1. C₁₄H₁₄F₂N₂OZn (P1̄, no. 2): LDA (remark: doubtful) hole mass (harmonic mean over directions) 1.899 m_e
2. Nb3WAl2B2 (P3m1): PBEsol formation energy -0.39 eV per atom
3. Hf₅MoCo₄ (P4/mmm, no. 123): r2SCAN+rVV10 computed band gap 0.00 eV
4. NaHSe (P2₁/m, no. 11), +0.75% shear strain between [001] and [010]: r2SCAN energy relative to the unstrained cell 0.015 meV/atom, shear stress 0.049 GPa
5. Fe₆TlSn (P4/mmm, no. 123), no spin: r2SCAN computed band gap 0.00 eV
6. HgBeP (P6₃/mmc, no. 194): optPBE-vdW formation energy 0.07 eV per atom
7. Co₄CuIn (F4̄3m, no. 216), spins tetrahedral: PBEsol largest spin moment on one atom 0.696 μB, energy relative to the parallel start 102.6 meV per Co atom
8. BaSrMgS2I2 (Cmcm): PET-OMat-S (machine-learned potential) shear modulus (Hill average) 15.67 GPa, Young's modulus (Hill average) 39.88 GPa, highest zone-centre vibration of the computed cell 352.7 cm⁻¹, energy relative to the I4mm order 1.803 meV/atom, Poisson's ratio (Hill average) 0.272, longitudinal speed of sound in a polycrystal 3.424 km/s
9. Zr₂Ta₂NbNi (C2/m, no. 12): PBEsol formation energy -0.08 eV per atom
10. Mn₃Al₅ (Cmmm, no. 65): SevenNet-0 (machine-learned potential) (remark: doubtful: it relaxed to a cell whose proportions differ from the given one's by over 8%) formation energy -0.27 eV per atom
11. HfVO₄ (C2/m, no. 12): r2SCAN (remark: doubtful) hole mass (harmonic mean over directions) 4.133 m_e
12. AgSbS₁₆F₆ (C2/c, no. 15), at 2 GPa: rVV10 (remark: without LO-TO splitting) highest zone-center phonon 593 cm⁻¹
13. Sn6SSe3Te2 (P3m1): r2SCAN density 5.927 g/cm³, mean distance to the nearest neighbour 2.932 Å, lattice constant a 4.303 Å, lattice constant c 21.60 Å, mean distance from the Sn site to its first shell of neighbours 3.044 Å
14. zinc-blende GaN (F-43m), -1.6% uniaxial strain along [110]: LDA volume 11.4 Å³ per atom; vs expt.: unstrained GaN (P63mc): volume 11.52 Å³/atom (diffraction)
15. Mn₂FeAl₃ (P4/mmm, no. 123), +2% biaxial strain in the (001) plane: SOGGA density of states within about 0.4 eV of the Fermi level 0.907 states/eV per atom, largest spin moment on one atom 2.093 μB
16. Sc₅Sb₄S (I4/mmm, no. 139): r2SCAN density of states within about 0.2 eV of the Fermi level 0.263 states/eV per atom, shear modulus (Hill average) 44.96 GPa, Young's modulus (Hill average) 112.0 GPa, elastic constant C11 127.2 GPa, elastic constant C12 64.40 GPa, elastic constant C13 27.10 GPa